Simulation summary

Compound	Symmetry	System	Method	Remark	Result	experiment
(11-20) Bi-I surface	-	6.9 Å slab	DFT (LDA)	-	electron affinity 4.4 eV	-
orthorhombic CuAuO	Cmme	neutral oxygen vacancy, 24-atom simulation cell	B3LYP	-	computed widest gap near the Fermi level 2.068 eV; computed gap between filled and empty levels 2.068 eV	-
WGeSi	Cmmm	-	MACE-MPA-0 (machine-learned potential)	-	shear modulus (Hill average) 162.3 GPa; Young's modulus (Hill average) 393.9 GPa	-
hexagonal CrMoC2	P6_3/mmc	neutral carbon vacancy, 32-atom simulation cell	DFT-PBEsol	-	mean outward shift of the defect site's first shell of neighbours 0.045 Å; largest shift of a host atom 0.089 Å	-
(100) tetragonal HfCo2Si2 surface	I4/mmm	7.4 Å slab	DFT (LDA)	-	density of states within about 0.2 eV of the Fermi level 0.988 states/eV per atom	-
rhombohedral NiTiSi4	R-3m	-	RPBE	doubtful: it includes the strain energy of another functional's geometry	formation energy -0.3 eV per atom	-
GeO2	-	film with its surfaces parallel to the (001) planes, approximately 7 Å thick, with Hf on the outermost Ge sites	HSE06@PBE	-	computed smallest direct gap 3.019 eV	-
gaspéite (NiCO3)	-	lithium at the nickel position, on 1 of 8 sublattice sites	DFT-PBE	-	net spin moment of the cell 1.002 μB; largest spin moment on one atom 1.589 μB	-
trigonal WSTe	P-3m1	-	PET-OMat-S (machine-learned potential)	doubtful: it includes the strain energy of another functional's geometry	formation energy -0.4 eV per atom	-
monoclinic Zn2Mg5O7	C2/m	indium at the zinc position, on 1 of 6 sublattice sites	rev-vdW-DF2	doubtful: it includes the strain energy of another functional's geometry	substitution energy 2.1 eV	-
demicheleite-(Cl) (BiSCl)	-	neutral sulfur-on-chlorine antisite defect, 24-atom simulation cell	PBE+D3(BJ)	-	mean outward shift of the defect site's first shell of neighbours -0.036 Å; largest shift of a host atom 0.066 Å	-
MoSe2	-	sheet	HSE06@PBE	-	computed band gap 1.9 eV	-
tetragonal Ge2SiC	P-4m2	neutral carbon-on-silicon antisite defect, 32-atom supercell, elemental reference states	DFT-r2SCAN	-	formation energy 0.5 eV	-
LiSrTiH6	F-43m	Ni substituting for Li, 1 in 4	DFT-r2SCAN	doubtful	lattice constant a 7.544 Å; mean distance from the doped site to its 6 nearest neighbours 1.755 Å; change in volume per atom -3.635 %	-
hexagonal LiHg3	P6_3/mmc	neutral mercury vacancy, 24-site supercell, μ_Li at the Li-rich limit	DFT-PBE	-	formation energy 0.1 eV	-
(100) monoclinic TaAlO4 surface	C2/m	11.6 Å slab	HSE06@PBE	-	electron affinity 3.0 eV	-
trigonal VZr2N3	P-3m1	-	DFT-PBEsol	doubtful	density of states within about 0.4 eV of the Fermi level 0.534 states/eV per atom	-
BiCuSeO	P4/nmm	(100) surface, 7.8 Å film	DFT-PBEsol	-	surface energy 0.5 J/m²	-
monoclinic Al11La3	C2/m	tin at the aluminum position (12-fold site), on 1 of 22 sublattice sites	SCAN	-	density of states within about 0.4 eV of the Fermi level 0.373 states/eV per atom	-
trigonal Se	P3221	neutral Cu interstitial, 27-atom cell, from the pure elements	PBE+D3(BJ)	doubtful	formation energy 1.2 eV	-
monoclinic CdPbBr4	P2/m	isolated sheet, number of layers: 2	DFT (LDA)	-	electron affinity 4.4 eV	-
orthorhombic TaLiO3	Cmcm	-	DFT-PBE	-	computed band gap 3.6 eV	TaLiO3 (R3c): band gap 4.71 eV (UV absorption edge)
monoclinic Al2Ga3P5	Cm	neutral gallium self-interstitial, 30-atom simulation cell	MS2	-	computed widest gap near the Fermi level 1.242 eV; computed gap between filled and empty levels 0.000 eV	-
trigonal Zn3Cd3S5Se	P3m1	neutral zinc-on-cadmium antisite defect (site 3 of 3), 36-atom simulation cell	HSE06@PBE	-	computed widest gap near the Fermi level 1.526 eV; computed gap between filled and empty levels 1.526 eV	-